First-principles data

Formula  Space group  Functional  Remark  Result  experiment
ammonium chloride phase III  -  vdW-DF-cx  -  formation energy -0.64 eV atom⁻¹  NH4Cl (sal ammoniac, Pm-3m): formation enthalpy -75.15 kcal/mol
rock-salt silver fluoride  Fm-3m  r2SCAN0  -  calculated band gap 2.43 eV  band gap 2.8 eV (rocksalt, indirect)
Li2PbGeS4  I-42m  DFT (r2SCAN)  -  formation energy -0.95 eV atom⁻¹  -
gamma-TiAl  P4/mmm  AM05  -  V/N 15.8 Å^3/atom  -
BaAl4Se7  Pc  revPBE  -  V/N 28.7 Å^3/atom  volume 25.32 Å³/atom (93 K, diffraction)
SrCd2Sb2  P-3m1  revPBE+D3  -  formation energy -0.46 eV atom⁻¹  -
EuZnGeS4  Fddd  HSE06+D3  -  calculated minimum direct band gap 0.95 eV  EuZnGeS4 (orthorhombic, Fdd2): band gap 2.26 eV (single crystal)
Ta5Ge3  I4/mcm  DFT (r2SCAN)  -  a 6.627 Å; cell length c 12.023 Å  a = 6.599, c = 12.01 Å (α)
CeNi2Al3  P6/mmm  HSEsol  -  a 5.304 Å; cell length c 3.978 Å  a = 5.329, c = 4.052 Å (polycrystal, powder X-ray diffraction)
trirutile-type nickel tantalate  -  r2SCAN+D4  -  formation energy -2.73 eV atom⁻¹  -
strontium magnesium fluoride  P21  DFT (LDA)  -  formation energy -3.97 eV atom⁻¹  -
InPS4  I-4  DFT (r2SCAN)  -  calculated minimum direct band gap 2.92 eV  band gap 3.44 eV
KAg11V4O16  Pbca  r2SCANh  -  V/N 14.4 Å^3/atom  -
Lu5In3  P63/mcm  DFT (r2SCAN)  -  cohesive energy E_coh 4.05 eV atom⁻¹  -
scheelite-type barium tungstate  I41/a  revPBE  the highest polar mode's  long-wavelength transverse optical (TO) phonon frequency 776 cm⁻¹  -
gadolinium orthoferrite  Pnma  DFT (r2SCAN)  -  G_iso 84.7 GPa; effective isotropic Young modulus Y 221 GPa; Poisson coefficient ν in the isotropic approximation 0.306; elastic constant C11 289 GPa; elastic constant C12 145 GPa; elastic constant C13 145 GPa  -